DFT results

crystal & symmetry & case & observed & theory & result \\
\hline
BiMnIn$_{2}$S$_{6}$ & P2$_{1}$/m & temp. 300 K & - & r2SCAN+rVV10 & lattice thermal conductivity (k$_{L}$) 1.3 W/(m K); κ$_{L}$ (isotopically pure) 1.3 W/(m K); lattice thermal conductivity including grain-boundary scattering (100 nm grains) 1.1 W/(m K); lattice thermal diffusivity α$_{L}$ 0.85 mm²/s; isochoric heat capacity per unit volume 1.57 MJ/(m³ K); anharmonic linewidth/frequency (heat-capacity-weighted, %) 3.5 \\
Zn$_{4}$B$_{6}$O$_{13}$ & I-43m & temp. 300 K & thermal conductivity 30 W/(m K) (298 K) & DFT-r2SCAN & lattice thermal conductivity (k$_{L}$) 29 W/(m K); κ$_{L}$ (isotopically pure) 29 W/(m K); lattice thermal conductivity including grain-boundary scattering (100 nm grains) 9.2 W/(m K); lattice thermal diffusivity α$_{L}$ 11 mm²/s; isochoric heat capacity per unit volume 2.56 MJ/(m³ K); anharmonic linewidth/frequency (heat-capacity-weighted, %) 0.86 \\
Pt(SO$_{4}$)$_{2}$ & C2/m & temp. 600 K & - & r2SCAN+rVV10 & lattice thermal conductivity (k$_{L}$) 3.0 W/(m K); κ$_{L}$ (isotopically pure) 3.0 W/(m K); lattice thermal conductivity including grain-boundary scattering (100 nm grains) 2.7 W/(m K); lattice thermal diffusivity α$_{L}$ 1.1 mm²/s; anharmonic linewidth/frequency (heat-capacity-weighted, %) 2.6 \\
KV(HPO$_{3}$)$_{2}$ & Cmc2$_{1}$ & temp. 300 K & - & r2SCAN+U & a-axis phonon thermal conductivity κ$_{ph}$ 2.4 W/(m K); lattice thermal conductivity along the c axis 0.65 W/(m K) \\
Tb$_{2}$Cu(SO$_{4}$)$_{2}$(OH)$_{4}$ & P2$_{1}$/c & temp. 300 K & - & DFT-r2SCAN & lattice thermal conductivity (k$_{L}$) 2.5 W/(m K); κ$_{L}$ (isotopically pure) 2.5 W/(m K); anharmonic linewidth/frequency (heat-capacity-weighted, %) 2.1 \\
V$_{2}$(SO$_{4}$)$_{3}$ & C2/c & temp. 300 K & - & r2SCAN+U & lattice thermal conductivity (k$_{L}$) 2.3 W/(m K); κ$_{L}$ (isotopically pure) 2.3 W/(m K); lattice thermal conductivity including grain-boundary scattering (100 nm grains) 1.9 W/(m K); lattice thermal diffusivity α$_{L}$ 1.0 mm²/s; anharmonic linewidth/frequency (heat-capacity-weighted, %) 2.4 \\
LiH$_{2}$C$_{5}$O$_{4}$ & P-1 & temp. 300 K & - & DFT-r2SCAN & a-axis phonon thermal conductivity κ$_{ph}$ 1.6 W/(m K); b-axis lattice thermal conductivity 2.7 W/(m K); lattice thermal conductivity along the c axis 1.4 W/(m K) \\
Ca$_{11}$(CN$_{2}$)$_{2}$N$_{6}$ & P4$_{2}$/mnm & temp. 300 K & - & DFT-r2SCAN & a-axis phonon thermal conductivity κ$_{ph}$ 1.4 W/(m K); b-axis lattice thermal conductivity 1.4 W/(m K) \\
BaNi(SO$_{4}$)$_{2}$ & C2/m & temp. 300 K & - & r2SCAN+U & a-axis phonon thermal conductivity κ$_{ph}$ 1.6 W/(m K); b-axis lattice thermal conductivity 2.4 W/(m K); lattice thermal conductivity along the c axis 1.6 W/(m K) \\
Sr$_{4}$Zr$_{3}$TiO$_{12}$ & P-1 & temp. 300 K & - & DFT-r2SCAN & lattice thermal conductivity (k$_{L}$) 2.1 W/(m K); κ$_{L}$ (isotopically pure) 2.1 W/(m K); lattice thermal conductivity including grain-boundary scattering (100 nm grains) 2.0 W/(m K); lattice thermal diffusivity α$_{L}$ 0.82 mm²/s; anharmonic linewidth/frequency (heat-capacity-weighted, %) 5.7 \\
Ca3Ge3Mo2O12 & Ia-3d & at 300 K & - & r2SCAN+U & lattice thermal conductivity (k$_{L}$) 5.7 W/(m K); κ$_{L}$ (isotopically pure) 5.7 W/(m K); lattice thermal conductivity including grain-boundary scattering (100 nm grains) 4.0 W/(m K); lattice thermal diffusivity α$_{L}$ 2.2 mm²/s; isochoric heat capacity per unit volume 2.53 MJ/(m³ K); anharmonic linewidth/frequency (heat-capacity-weighted, %) 1.3 \\
KVO$_{2}$(SO$_{4}$) & P2$_{1}$2$_{1}$2$_{1}$ & temp. 300 K & - & DFT-r2SCAN & a-axis phonon thermal conductivity κ$_{ph}$ 1.6 W/(m K) \\
Lu$_{2}$(CN$_{2}$)$_{3}$ & R-3c & temp. 300 K & - & DFT-r2SCAN & lattice thermal conductivity along the c axis 7.4 W/(m K) \\
RbZnBe$_{3}$F$_{9}$ & P-6c2 & temp. 300 K & - & DFT-r2SCAN & lattice thermal conductivity (k$_{L}$) 1.3 W/(m K); κ$_{L}$ (isotopically pure) 1.3 W/(m K); lattice thermal diffusivity α$_{L}$ 0.57 mm²/s; anharmonic linewidth/frequency (heat-capacity-weighted, %) 4.7 \\
Ca$_{4}$DyO(BO$_{3}$)$_{3}$ & Cm & temp. 300 K & - & DFT-r2SCAN & b-axis lattice thermal conductivity 1.5 W/(m K); lattice thermal conductivity along the c axis 2.1 W/(m K) \\
CsZn2BO3Cl2 & R32, #155 & at 300 kelvin & - & DFT-r2SCAN & a-axis phonon thermal conductivity κ$_{ph}$ 1.1 W/(m K); b-axis lattice thermal conductivity 1.1 W/(m K); lattice thermal conductivity along the c axis 0.66 W/(m K) \\
SbB$_{3}$O$_{6}$ & C2 & temp. 300 K & - & DFT-r2SCAN & a-axis phonon thermal conductivity κ$_{ph}$ 11 W/(m K); b-axis lattice thermal conductivity 4.7 W/(m K); lattice thermal conductivity along the c axis 5.2 W/(m K) \\
MgS$_{2}$O$_{6}$F$_{2}$ & P-3 & temp. 300 K & - & r2SCAN+rVV10 & a-axis phonon thermal conductivity κ$_{ph}$ 3.1 W/(m K); b-axis lattice thermal conductivity 3.1 W/(m K); lattice thermal conductivity along the c axis 0.95 W/(m K) \\
MgCoP$_{4}$O$_{12}$ & C2/c & temp. 300 K & - & r2SCAN+U & a-axis phonon thermal conductivity κ$_{ph}$ 2.5 W/(m K); b-axis lattice thermal conductivity 3.1 W/(m K); lattice thermal conductivity along the c axis 2.5 W/(m K) \\
SrZr$_{4}$(PO$_{4}$)$_{6}$ & R-3 & temp. 300 K & - & DFT-r2SCAN & lattice thermal conductivity (k$_{L}$) 1.2 W/(m K); κ$_{L}$ (isotopically pure) 1.2 W/(m K); lattice thermal conductivity including grain-boundary scattering (100 nm grains) 1.2 W/(m K); lattice thermal diffusivity α$_{L}$ 0.67 mm²/s; anharmonic linewidth/frequency (heat-capacity-weighted, %) 3.5 \\
PdSO$_{3}$ & P2$_{1}$/m & temp. 600 K & - & r2SCAN+rVV10 & a-axis phonon thermal conductivity κ$_{ph}$ 1.7 W/(m K); b-axis lattice thermal conductivity 7.4 W/(m K); lattice thermal conductivity along the c axis 4.2 W/(m K) \\
Cs2Al2O(AsO4)2 & P-1 & at 300 K & - & DFT-r2SCAN & lattice thermal conductivity (k$_{L}$) 1.4 W/(m K); κ$_{L}$ (isotopically pure) 1.4 W/(m K); lattice thermal diffusivity α$_{L}$ 0.82 mm²/s; anharmonic linewidth/frequency (heat-capacity-weighted, %) 3.3 \\
Na$_{3}$POS$_{3}$ & Cmc2$_{1}$ & temp. 300 K & - & DFT-r2SCAN & lattice thermal conductivity (k$_{L}$) 1.3 W/(m K); κ$_{L}$ (isotopically pure) 1.3 W/(m K); anharmonic linewidth/frequency (heat-capacity-weighted, %) 5.8 \\
MgSe$_{2}$O$_{7}$ & P-1 & temp. 300 K & - & DFT-r2SCAN & lattice thermal conductivity (k$_{L}$) 2.2 W/(m K); κ$_{L}$ (isotopically pure) 2.2 W/(m K); lattice thermal conductivity including grain-boundary scattering (100 nm grains) 1.8 W/(m K); lattice thermal diffusivity α$_{L}$ 1.1 mm²/s; anharmonic linewidth/frequency (heat-capacity-weighted, %) 2.4 \\